Simulation summary

DFT-r2SCAN run on AgZnGaSe₃ (space group Cm), +0.5% [010] uniaxial strain finished: calculated smallest valence-to-conduction band gap at the same k-point = 0.583 eV
DFT-PBEsol run on CdAs2 (space group I4122), -0.8% biaxial strain in the (100) plane finished: calculated smallest valence-to-conduction band gap at the same k-point = 0.859 eV
DD-RSH-CAM run on Li3SeH (space group Pm-3m), +1% biaxial strain in the (111) plane, other dimensions held finished: calculated smallest valence-to-conduction band gap at the same k-point = 5.496 eV
GW (G0W0@r²SCAN) run on ramsdellite-type TiO₂, +1% (100) biaxial strain finished: calculated smallest valence-to-conduction band gap at the same k-point = 4.212 eV; vs observed: unstrained TiO2 (anatase, I41/amd): smallest direct gap 3.5 eV
vdW-DF-cx run on 4H-GaSe, under +3.6% shear between [112̄0] and [0001] finished: calculated smallest valence-to-conduction band gap at the same k-point = 1.086 eV; vs observed: GaSe (P63mc): band gap 2.3 eV (film, 3 layers, 77 K, scanning tunnelling spectroscopy)
HSE06+D3(BJ) run on C₁₆H₁₀ZnN₄O₂ (space group P1̄) (remark: doubtful: the cell isn't fully relaxed) finished: calculated smallest valence-to-conduction band gap at the same k-point = 3.502 eV, directionally averaged hole effective mass (harmonic mean) = 2.700 mₑ
GW (G0W0@HSE06) run on CsAlS₂ (space group C2/c), -1.5% [010] uniaxial strain finished: calculated smallest valence-to-conduction band gap at the same k-point = 5.700 eV
DFT-PBEsol run on C₈H₁₈N₂Se₄ (space group C2/m) finished: calculated smallest valence-to-conduction band gap at the same k-point = 1.583 eV
DFT-HSE06 run on CSe₂ (space group P4₂/mnm), at 3 GPa finished: calculated smallest valence-to-conduction band gap at the same k-point = 2.260 eV
HSE06+D3 run on ZrS2 (space group P63mc), +0.5% biaxial strain in the (0001) plane finished: calculated smallest valence-to-conduction band gap at the same k-point = 2.553 eV, directionally averaged hole effective mass (harmonic mean) = 0.845 mₑ, strain energy Es = 0.504 meV per atom, average in-plane stress (tensile positive) = 0.781 GPa
DFT (LDA) run on CuGa₄AlTe₈ (space group P4̄2m), -3% [001] uniaxial strain finished: calculated smallest valence-to-conduction band gap at the same k-point = 0.211 eV
DD-r²SCANH run on TeSe₃O (space group P1), +1.5% (001) biaxial strain finished: calculated smallest valence-to-conduction band gap at the same k-point = 1.904 eV
B3PW91 run on InGa₃P₂Sb₂ (space group Cmm2) finished: calculated smallest valence-to-conduction band gap at the same k-point = 0.794 eV
DFT (LDA) run on SiF₄ (space group C2/c) finished: calculated smallest valence-to-conduction band gap at the same k-point = 7.649 eV
DFT-HSE06 run on GaAl₂P₃ (space group P3m1), -0.8% [0001] uniaxial strain finished: calculated smallest valence-to-conduction band gap at the same k-point = 2.888 eV
evGW0@r²SCAN run on ScGeBiTe4, sheet (remark: doubtful: the step to a band edge, which was taken from another method's bands, may not hold here) finished: calculated smallest valence-to-conduction band gap at the same k-point = 1.547 eV